Simulation summary

formula, space group, case, theory, remark, result, experiment
BeZn2S2Te, Imm2, -, HSE06@PBE, -, calculated band gap 2.10 eV, -
N-melilite La2Si3N4O3, -, -, MACE-MPA-0 (machine-learned potential), -, K_0 158 GPa, -
ordered Ba0.5Ca0.5FeO3, P4/mmm, spins alternating (001) planes, RPBE, doubtful: it includes the strain energy of another functional's geometry, ΔE relative to the FM-initialized calculation 33.41 meV per Fe atom, -
CdCs2SeSO6, R3m, -, DFT (r2SCAN), doubtful, hole conductivity effective mass (directional harmonic mean) 7.322 mₑ, -
cubic TaKO3, -, +1.6% biaxial strain in the (111) plane, MACE-MPA-0 (machine-learned potential), without LO-TO splitting, highest optical phonon frequency at Γ 473 cm⁻¹, "unstrained TaKO3 (Pm-3m): highest zone-centre phonon 546 cm⁻¹ (single crystal, 300 K, hyper-Raman scattering)"
MnCdSeTe, R3m, spins alternating (0001) planes, DFT (PBEsol), -, magnetization M 0.00 μ_B/atom, -
ordered Ge0.5Si0.5C, P3m1, P3m1 order with 38% unlike pairs, PET-MAD-S 1.6 (machine-learned potential), -, mean atomic volume 11.1 Å3/atom, -
InBAlAs3, Imm2, -, PET-OMAD-S (machine-learned potential), without LO-TO splitting, highest optical phonon frequency at Γ 556 cm⁻¹, -
Ti4Co5Pt, P4/mmm, +3% biaxial strain in the (001) plane, SevenNet-l3i5 (machine-learned potential), -, mean atomic volume 13.6 Å3/atom, -
WSSe, P-3m1, +2% uniaxial strain along [11-20], PBE+D3(BJ), -, mean atomic volume 18.9 Å3/atom, -
Ga2SeS, P63mc, -, PBE+D3(BJ), -, mean atomic volume 23.0 Å3/atom, -
cubic spinel Ga2ZnO4, -, +1.2% uniaxial strain along [111], GFN1-xTB (tight binding), -, energy relative to the unstrained structure 0.638 meV per atom; σ_uniaxial (tensile > 0) 1.517 GPa, -
Ru2V3ZrB, Fd-3m, -, DFT (PBE), -, maximum atom-resolved spin moment 0.000 μB, -
LiBrF, I4/mmm, -, DFT (LDA), -, lowest optical phonon frequency at Γ (imaginary shown as negative) -233.3 cm⁻¹, -
HfZrSe4, P21/m, "-3% uniaxial strain along [100], other dimensions held", DFT (r2SCAN), -, hole conductivity effective mass (directional harmonic mean) 0.319 mₑ; energy relative to the unstrained structure 8.707 meV per atom; σ_uniaxial (tensile > 0) -3.993 GPa, -
AgAuPt2, C2/m, +1.12% shear strain between [100] and [010], EAM (force field), -, energy relative to the unstrained structure 0.215 meV per atom; shearing stress (τ) 0.396 GPa, -
ordered In0.75Ga0.25As, P-43m, -, DFT (PBE), -, mean atomic volume 28.1 Å3/atom, -
Bi2CaO4, Imma, -, PBE0@PBE, -, calculated band gap 3.18 eV, -
MgLi6Cl8, Fm-3m, -2.25% biaxial strain in the (110) plane, DFT (r2SCAN), -, energy relative to the unstrained structure 4.253 meV per atom; average of the two in-plane principal stresses (tension taken as positive) -1.660 GPa, -
In3PAsSb, Cm, -, PET-OMat-S (machine-learned potential), -, Voigt–Reuss–Hill shear modulus 23.41 GPa; E_VRH 59.87 GPa, -
CdHgZnS3, P3m1, -, DFT (PBE), -, lowest optical phonon frequency at Γ (imaginary shown as negative) 29.95 cm⁻¹, -
BiSrBa, Imm2, -, DFT (PBE), -, mean atomic volume 43.3 Å3/atom, -
ferroelectric orthorhombic HfO2, -, -, DFT (PBEsol), -, average ε_∞ 4.962, HfO2 (phase not stated): electronic permittivity 4 (refractive index squared)
Cu2H2OS, Pm, -1.6% biaxial strain in the (001) plane, MACE-MPA-0 (machine-learned potential), -, lowest optical phonon frequency at Γ (imaginary shown as negative) 80.11 cm⁻¹, -